Calculated properties

| Compound | Space group | System | experiment | Method | Remark | Result |
|---|---|---|---|---|---|---|
| LaTaSi | P4/nmm | - | - | mBEEF | - | atomic volume 22.5 Å3/atom |
| Ba2SrZn2 | P-3m1 | - | - | vdW-DF3-opt2 | - | density of states within about 0.2 eV of the Fermi energy 1.220 states/eV per atom |
| Mg₂CuSn | P4/mmm | - | - | r²SCAN | doubtful | density of states within about 0.2 eV of the Fermi energy 0.311 states/eV per atom; average Fermi velocity 10.61 10⁵ m/s |
| Rh₂In₃ | P-3m1 | under 4 GPa pressure | - | PET-OMat-S (machine-learned potential) | - | atomic volume 19.1 Å3/atom |
| Y4In2O | I4/mmm | - | - | r²SCAN | - | enthalpy of formation -1.32 eV/atom |
| BaPbSn₂F₈ | Imm2 | - | - | GGA-PBEsol | - | enthalpy of formation -2.66 eV/atom |
| Y3Zr2N4 | P-3m1 | - | - | PET-OMAD-S (machine-learned potential) | without LO-TO splitting | ω_max(Γ) 532 cm^-1 |
| Ni₅GeSn | P4/mmm | - | - | r²SCAN | - | electrical resistivity at 300 K 23.7 μΩ·cm |
| SbAs₃O₂S₄ | Cm | - | - | LDA | doubtful: it includes the strain energy of another functional's geometry | enthalpy of formation -0.52 eV/atom |
| Ag₂CdGeTe₂Se₂ | C2 | -0.75% (100) biaxial strain | - | PET-OMAD-S (machine-learned potential) | - | softest optical mode frequency at q = 0 (negative if unstable) 25.07 cm^-1 |
| Sr₂Pd | Fm-3m | - | - | LDA | - | softest optical mode frequency at q = 0 (negative if unstable) 105.3 cm^-1 |
| HgPO₂I | P2₁/m | - | - | r²SCAN+rVV10 | doubtful | directionally averaged hole effective mass (harmonic mean) 1.177 m_0 |
| tribarium silicate (Ba₃SiO₅) | I4/mcm | - | volume = 16.62 Å³/atom (diffraction) | GGA-PBEsol | - | atomic volume 16.2 Å3/atom |
| Ta₄Rh₃Au₅ | Cm | - | - | GGA-PBEsol | - | density of states within about 0.4 eV of the Fermi energy 0.707 states/eV per atom; G_H 66.45 GPa; Young's modulus (Voigt–Reuss–Hill average) 181.6 GPa; highest Γ-point phonon frequency of the simulation cell 199.1 cm^-1; energy relative to the composition-weighted average of TaRh₂ and TaAu₂ in their Cmcm forms 20.04 meV atom⁻¹; Poisson's ratio (Voigt–Reuss–Hill average) 0.366 |
| epsilon-Au₃In | - | - | volume = 17.98 Å³/atom (diffraction) | optB88-vdW | - | atomic volume 19.0 Å3/atom |
| TiZn | P4/mmm | - | - | vdW-DF2 | - | density of states within about 0.4 eV of the Fermi energy 1.078 states/eV per atom; maximum local spin moment 0.000 μB |